InGa3As2Sb2 (space group Cmm2), +1% biaxial strain in the (001) plane by B3LYP => calculated band-gap energy 0.66 eV
barium zirconium lead oxide (Ba<sub>2</sub>ZrPbO<sub>6</sub>) (space group I4/m), -0.8% biaxial strain in the (001) plane by HSE06@PBE => calculated minimum vertical band gap 3.986 eV
anatase TiO2 (space group I41/amd) by GFN1-xTB (tight binding) => lowest ω<sub>opt</sub>(Γ) (< 0 if imaginary) -77.82 cm^-1
molybdenum ruthenium cobalt silicide (Mo<sub>2</sub>RuCoSi<sub>2</sub>) (space group Pmmm), +1.2% biaxial strain in the (001) plane by DFT (PBE) => average volume per atom 15.6 Å³ per atom
gallium aluminum oxide (GaAl<sub>3</sub>O<sub>6</sub>) (space group Cm) by DFT (PBEsol) => enthalpy of formation -2.83 eV atom⁻¹
cobalt silver palladium silicide (Co<sub>2</sub>AgPd<sub>2</sub>Si<sub>5</sub>) (space group P4mm) by r2SCAN meta-GGA => enthalpy of formation -0.06 eV atom⁻¹
θ-Al<sub>2</sub>Cu by DFT-LDA => enthalpy of formation -0.20 eV atom⁻¹; vs experimental value: formation enthalpy = -9.75 kcal/mol (298 K)
barium hafnium lead oxide (Ba<sub>2</sub>HfPbO<sub>6</sub>) (space group P4/mmm), on the lattice of Ba2TiPbO6 by DFT (PBE) => average nearest-neighbour interatomic distance 2.248 angstrom, ⟨d<sub>NN</sub>⟩ (Hf site, 6-fold coordination) 2.076 angstrom
Hf3S4Se2 (space group Cm), -1% biaxial strain in the (010) plane by PBE+D3(BJ) => directional harmonic mean hole mass ⟨1/m<sub>h</sub>*⟩⁻¹ 0.616 mₑ, E<sub>strained</sub> − E<sub>unstrained</sub> 1.498 meV atom⁻¹, mean in-plane stress (negative in compression) -0.990 GPa
lithium chloride (LiCl) (space group I4/mmm) by GW (G0W0 from PBE) => calculated minimum vertical band gap 8.486 eV; vs experimental value: LiCl (rock salt, Fm-3m): band gap = 9.4 eV (mostly low-temperature values)
SiGe (space group P3m1) by PET-MAD-S 1.6 (machine-learned potential) => enthalpy of formation 0.01 eV atom⁻¹
In3PAsSb (space group Cm) by DFT (PBE) => average volume per atom 30.5 Å³ per atom
strontium zirconium titanium oxide (Sr<sub>2</sub>ZrTiO<sub>6</sub>) (space group P4mm) by DFT (PBE) => ρ<sub>calc</sub> 5.015 g cm⁻³, average nearest-neighbour interatomic distance 2.094 angstrom, cell parameter a 5.696 angstrom, lattice parameter c 4.187 angstrom, ⟨d<sub>NN</sub>⟩ (Sr site, 4-fold coordination) 2.697 angstrom
Ca2ZrSnO6 (space group P4/mmm) by DFT-LDA => ρ<sub>calc</sub> 4.903 g cm⁻³, average nearest-neighbour interatomic distance 2.173 angstrom, cell parameter a 5.684 angstrom, lattice parameter c 4.048 angstrom, ⟨d<sub>NN</sub>⟩ (Ca site, 12-fold coordination) 2.849 angstrom
intermetallic Cu<sub>3</sub>Ag<sub>3</sub>Sn<sub>2</sub> (space group Pmm2), +1% biaxial strain in the (001) plane by DFT (PBEsol) => cell parameter a 4.519 angstrom, unit-cell parameter b 5.867 angstrom, lattice parameter c 4.903 angstrom, ρ<sub>calc</sub> 9.601 g cm⁻³, average nearest-neighbour interatomic distance 2.754 angstrom, min. Ag–1NN distance 2.764 angstrom
intermetallic Pt<sub>7</sub>Rh (space group Amm2), on the lattice of Ru7Rh by DFT (PBEsol) => average nearest-neighbour interatomic distance 2.617 angstrom, ⟨d<sub>NN</sub>⟩ (Pt site, 12-fold coordination) 2.664 angstrom
indium gallium aluminum nitride (In<sub>2</sub>GaAlN<sub>4</sub>) (space group I-4), +4.5% shear strain between [100] and [001] by SevenNet-0 (machine-learned potential) => E<sub>strained</sub> − E<sub>unstrained</sub> 9.197 meV atom⁻¹, shearing stress (τ) 4.876 GPa
InGa3N4 (space group Amm2) by DFT (PBE) => calculated minimum vertical band gap 0.657 eV; vs experimental value: In0.25Ga0.75N (alloy, wurtzite, P63mc): band gap = 2.71 eV (film, spectroscopic ellipsometry)
In<sub>8</sub>P<sub>2</sub>As<sub>3</sub>Sb<sub>3</sub> (space group P3m1) by DFT (PBE) => enthalpy of formation -0.15 eV atom⁻¹
intermetallic YCoNi<sub>4</sub> (space group Cmmm) by DFT (PBE) (remark: doubtful: it includes the strain energy of another functional's geometry) => enthalpy of formation -0.25 eV atom⁻¹
Nb5C2N3 (space group Immm), +2.4% biaxial strain in the (001) plane by DFT-LDA => density of electronic states g(E) within roughly 0.2 eV on either side of the Fermi level 0.444 states/eV per atom
strontium vanadium chromium oxide (SrVCr<sub>2</sub>O<sub>7</sub>) (space group Pmmn) by PBE+U => average volume per atom 14.4 Å³ per atom
Ga<sub>3</sub>Al<sub>3</sub>NAs<sub>5</sub> (space group Pm), +2.4% uniaxial strain along [001], other dimensions held by DFT (PBEsol) => density of electronic states g(E) within roughly 0.4 eV on either side of the Fermi level 0.040 states/eV per atom, E<sub>strained</sub> − E<sub>unstrained</sub> 5.533 meV atom⁻¹, uniaxial stress σ (positive in tension) 3.571 GPa
CaCdGeP<sub>2</sub> (space group P6<sub>3</sub>mc), -1% uniaxial strain along [11-20] by DFT (PBEsol) => average Poisson strain 0.301 %
Hg2ZnTe3 (space group C2), -2% biaxial strain in the (100) plane by DFT (PBEsol) => average volume per atom 27.8 Å³ per atom
gold silver antimonide (Au<sub>2</sub>AgSb) (space group P-6m2) by PBE+D3(BJ) => average volume per atom 21.7 Å³ per atom
CaSrHf2O6 (space group P4/mmm), at 3 GPa by WC => calculated band-gap energy 3.65 eV
α-Si<sub>3</sub>N<sub>4</sub>, +0.5% biaxial strain in the (11-20) plane by MACE-MPA-0 (machine-learned potential) => E<sub>strained</sub> − E<sub>unstrained</sub> 0.761 meV atom⁻¹, mean in-plane stress (negative in compression) 2.279 GPa
SbVSe<sub>4</sub>, sheet, on the lattice of SbNbSe4 by PBE+rVV10L => work function φ 5.56 eV
Pd4GeSi3 (space group Pm) by MACE-MPA-0 (machine-learned potential) => enthalpy of formation -0.52 eV atom⁻¹
scandium cobalt silicide (ScCo<sub>4</sub>Si) (space group P-6m2), -2.4% biaxial strain in the (0001) plane by DFT (PBEsol) => magnetic moment 0.63 μ_B/atom
lead tin iodide (PbSnI<sub>4</sub>) (space group R-3m) by rev-vdW-DF2 => conduction-band effective mass 0.33 mₑ